1. neutral Ne atom interacting with a neutral Ru atom in vacuum, classical trajectories on the repulsive branch of the lowest potential curve found, at the stated c.m. energy: scalar-relativistic MP2 (remark: not checked against measurements) diffusion cross-section Q⁽¹⁾ at E = 100 eV 3.12 Å², diffusion cross-section Q⁽¹⁾ at E = 300 eV 1.80 Å², diffusion cross-section Q⁽¹⁾ at E = 1000 eV 0.914 Å², diffusion cross-section Q⁽¹⁾ at E = 3000 eV 0.429 Å²
2. amorphous SiO2 with 4.1 OH per nm², band of the O-H stretch of weakly hydrogen-bonded OH bonded to Si (one mode per cell) at the reacting site before the step O-H* + HfCl4 → O-HfCl3* + HCl, 1.5 nm² cell: r²SCAN+rVV10 (remark: not checked against measurements; one small patch, and a learned potential made the glass) IR band intensity per simulation cell (electric field along the surface normal) 10 km/mol
3. the reaction SiHCH3* → SiCH3* + H* on Ru(0001): harmonic transition-state theory on optB88-vdW//rev-vdW-DF2 (remark: the same calculation in rev-vdW-DF2 missed its lab check on barriers; a bond is so stretched that an adsorbate may be little more than its pieces) log10 of the rate constant of the forward reaction in s⁻¹ at 200 °C 12.1, log10 of the rate constant of the forward reaction in s⁻¹ at 300 °C 12.3, log10 of the rate constant of the forward reaction in s⁻¹ at 400 °C 12.5
4. an N dangling bond (backed by two Si) near the interface of nitrided SiO2 on Si(110), 0.3 Å into the amorphous SiO2 from interface 2, total charge +1, reaction: N-H + H in a bond of the channel → bare N + H2: HISS + transition-state theory with a kT/h prefactor (remark: one path at one site in one model; the atom ends bonded to another, not bare; a route with other bond changes is lower; not checked against measurements) zero-point-corrected log10 of the reverse reaction rate in s⁻¹ at 125 °C -12.7, zero-point-corrected log10 of the reverse reaction rate in s⁻¹ at 400 °C -2.0
5. gaseous GeF(OH), name: fluoro(hydroxo)germanium: PBE0-D3(BJ)//ωB97X-D3(BJ) (remark: not checked against measurements) IP_vert 11.02 eV, adiabatic IP 10.46 eV, electron affinity (vertical) 0.26 eV, adiabatic electron affinity 0.46 eV, vertical detachment energy of the anion 0.62 eV
6. IrSi in Pnma, (201) surface, outer planes as cut: IrSi/Ir/Si/Si at depths of 0.0/0.2/0.6/0.9 Å, axes: 5.6 × 3.3 × 6.3 Å: RPBE//rev-vdW-DF2 (remark: not checked against measurements) work function φ 4.5 eV; vs observed: IrSi (Pnma): work function 5.08 eV (photoemission in UHV)
7. solid CH8BN (SMILES [BH3-][NH2+]C), molecular crystal, space group Pnma, 4 formula units per primitive cell: rev-vdW-DF2 (remark: this method missed its lab check on differences between like compounds; melting and decomposition are ignored; this functional's sublimation energies depend on the pseudopotentials) decimal logarithm of the saturated vapour pressure in Pa at 25 °C -1.2, decimal logarithm of the saturated vapour pressure in Pa at 50 °C 0.0, decimal logarithm of the saturated vapour pressure in Pa at 100 °C 1.9, decimal logarithm of the saturated vapour pressure in Pa at 150 °C 3.3, sublimation temperature T$_{sub}$ at a vapour pressure of 1 mmHg 381 K
8. baddeleyite (ZrO$_2$), substitutional Re on the Zr site, total spin moment of 1 μB in the -4 charge state and 0 μB in the -5 charge state: DD-r²SCAN (remark: one charge is never the lowest (negative U); such barriers missed their lab check, and real ones can be far lower) ΔE$_b$ for electron capture, q = -4 (classical, from potential energy curves along the configuration coordinate) 0.00 eV, non-radiative electron-capture barrier by Marcus theory, starting from charge state -4 0.00 eV
9. fluorinated α-Al2O3(1-102), with 8.2 terminal F and 8.2 bridging F per nm², recoil ejection of AlF from the surface, kick along the outward normal to the group AlF as a whole with ligands that it shared with its neighbours, which has 5 Al-O and 2 F-Al bonds to the surface and whose Al lies 3.19 Å below the highest atom, 1.22 nm² cell at 0 K, one trajectory after a recoil of 21.16 eV: r²SCAN molecular dynamics restoring force on the AlF group at t = 5.82 fs 9.25 eV/Å, restoring force on the AlF group at t = 12.35 fs 9.88 eV/Å, restoring force on the AlF group at t = 20 fs 5.90 eV/Å, restoring force on the AlF group at t = 28.07 fs 2.31 eV/Å, restoring force on the AlF group at t = 37.5 fs 1.79 eV/Å, restoring force on the AlF group at t = 47.71 fs 1.32 eV/Å
10. W(110) (clean surface), ordered monolayer of the phosphonic acid C2H7O3P (R-PO(OH)2 → RPO3H* + ½ H2, R = ethyl): rev-vdW-DF2 (remark: this kind of calculation missed its lab check) SAM packing density with the lowest energy per adsorbate (3.54 vs 4.04 vs 4.72) 4.72 molecules/nm²
11. Zn(C$_2$H$_3$N$_3$)(H$_2$O)$_5$²⁺ (aq), octahedral, singlet, ligand bound by 1 ring N, protonated at ring N; ligand, in any protonation state: 1,2,4-triazole: ωB97M-V/SMD//B3LYP-D4 with no outer waters Zn–N(ring) Wiberg bond index 0.17, min. Zn–O(aqua) Wiberg bond order (WBO) 0.10, maximum Zn–OH₂ Wiberg bond index 0.11
12. F_O defect in melt-quenched amorphous InGaZnO$_4$ (quench rate: 270 K/ps), O site, original bond lengths Ga–O 1.83 Å, Zn–O 2.02 Å, In–O 2.14 and 2.21 Å, E$_F$ at the CBM, referenced to ½F$_2$ and ½O$_2$: HISS (remark: a learned potential made the glass; not checked against measurements; one site in one model) formation energy at charge +1 0.30 eV